* Fe₃Co [No. 65], [010] axis strained uniaxially by -1.5%: DFT-PBE net magnetic moment 2.3 μB per atom [lab value: unstrained Fe0.75Co0.25 (alloy, Im-3m): saturation moment per atom = 2.45 μB (magnetization)]
* EuZrC₄ [No. 12]: DFT-r2SCAN net magnetic moment 1.1 μB per atom
* K₂MoCl₃Br₃ [No. 160], [0001] axis strained uniaxially by -0.75%: DFT-PBE net magnetic moment 0.2 μB per atom
* CsMnBi [No. 129]: DFT-HSE06 net magnetic moment 0.0 μB per atom
* Sr₂HfMnO₆ [No. 123], [001] axis strained uniaxially by -1%: DFT-PBE (remark: not the ground state) net magnetic moment 0.3 μB per atom
* SrMnO₃ [No. 194], spins antiparallel between neighbouring (0001) planes: DFT-r2SCAN net magnetic moment 0.0 μB per atom
* MgFe₂O₄ [No. 141], [100] axis strained by -2.4%, remaining dimensions unchanged: DFT-PBEsol net magnetic moment 0.0 μB per atom [lab value: unstrained MgFe2O4 (spinel, Fd-3m): saturation moment per atom = 0.157 μB (extrapolated to 0 K)]
* Ti2MnOs [Fm-3m], at 4.5 GPa: DFT-PBE net magnetic moment 0.1 μB per atom
* InGaCuO₄ [No. 160], [0001] axis strained uniaxially by -2%: PW91 net magnetic moment 0.1 μB per atom
* G-phase Ti₆Co₇Al₁₆: DFT-PBE net magnetic moment 0.0 μB per atom
* Li₂FeO₃ [No. 36], (100) in-plane biaxial strain of +2%, no out-of-plane cell relaxation: DFT-PBEsol net magnetic moment 0.0 μB per atom
* VNbO₄ [No. 115], pressure: 4 GPa: DFT-PBEsol net magnetic moment 0.3 μB per atom
* Mg₃FeF₈ [No. 65], +3.6% [010]/[100] shear strain: PBEsol+U net magnetic moment 0.3 μB per atom
* PdPtNi₆ [No. 123]: WC net magnetic moment 0.6 μB per atom
* Fe₆Co₅Ni [No. 47], [010] axis strained uniaxially by +1.6%: vdW-DF-cx net magnetic moment 2.2 μB per atom
* SrRu2ZrO6 [R32], on the lattice of SrFe2ZrO6: DFT-PBEsol net magnetic moment 0.1 μB per atom
* Ba₄RuCoO₈ [No. 65]: DFT-r2SCAN net magnetic moment 0.0 μB per atom
* CoNi [Pm-3m]: r2SCAN+rVV10 net magnetic moment 1.3 μB per atom [lab value: Co0.5Ni0.5 (alloy, fcc, Fm-3m): saturation moment per atom = 1.173 μB (298 K)]
* Bi2MnFeO6 [R3], +3% biaxial strain in the (0001) plane: DFT-PBEsol net magnetic moment 0.7 μB per atom
* NbTi3O8 [C2/m], -0.75% biaxial strain in the (001) plane: DFT-PBE net magnetic moment 0.0 μB per atom
* Sr₄MoWCr₂O₁₂ [No. 139]: DFT (LDA) (remark: not the ground state) net magnetic moment 0.2 μB per atom
* Ni [I4/mmm], at 4 GPa: WC net magnetic moment 0.6 μB per atom [lab value: Ni (fcc, Fm-3m) at ambient pressure: saturation moment per atom = 0.61 μB]
* V₄AgO₁₀ [No. 8]: PBE+U net magnetic moment 0.1 μB per atom
* MnCoB₂ [No. 11]: DFT-PBEsol net magnetic moment 0.5 μB per atom [lab value: Co0.5Mn0.5B (alloy, Pnma): saturation moment per atom = 0.4245 μB (VSM)]
* CuCo₂Ge₂ [No. 51], (100) biaxial strain, ε = -0.8%: DFT-PBE net magnetic moment 0.1 μB per atom
* Ba₂HgFeS₄ [No. 123], (110) biaxial strain, ε = +0.5%: DFT-PBEsol net magnetic moment 0.4 μB per atom
* FePd [No. 221]: DFT-PBEsol (remark: not the ground state) net magnetic moment 1.7 μB per atom [lab value: Fe0.5Pd0.5 (alloy, Fm-3m): saturation moment per atom = 1.586 μB]
* HfZrVTe₆ [No. 156], [11̄00] axis strained uniaxially by +1.5%: DFT-PBE net magnetic moment 0.1 μB per atom
* Fe₂SeTe [No. 187]: DFT-PBE (remark: doubtful) net magnetic moment 1.2 μB per atom
* PtMoTe4, sheet: DFT-PBEsol net magnetic moment 0.0 μB per atom
* NbReS4 [P-6m2]: vdW-DF-cx net magnetic moment 0.0 μB per atom
* La4Mn3FeSi4 [Pmm2]: WC net magnetic moment 0.5 μB per atom